DFT results

r2SCAN run on Au5Rb (P6/mmm, No. 191) finished: V/N = 22.0 Å^3/atom; vs experiment: volume 21.30 Å³/atom (diffraction)